tetragonal HgNa₂S₄Sn (I4̄) by DFT-r2SCAN => incompressibility 31 GPa
rhombohedral Ca₃MoO₆ (R3̄) by r²SCAN+rVV10 => incompressibility 121 GPa
Tb2(CN2)3 (C2/m) by DFT-r2SCAN => incompressibility 111 GPa
orthorhombic Cd₃MnTe₄ (Pmm2) by r²SCAN+rVV10 => incompressibility 43 GPa
trigonal Ga₅La₃O₁₄Zr (P321) by r²SCAN+rVV10 => incompressibility 139 GPa
monoclinic AgCd₂InS₄ (Cm) by r²SCAN+rVV10 => incompressibility 59 GPa
orthorhombic FeGe (Pnma) by DFT-r2SCAN => incompressibility 131 GPa [experiment: FeGe (cubic B20, P213): bulk modulus 135 GPa (230 K, high-pressure synchrotron powder diffraction)]
arsenopyrite-type RuSbTe by r²SCAN+rVV10 => incompressibility 123 GPa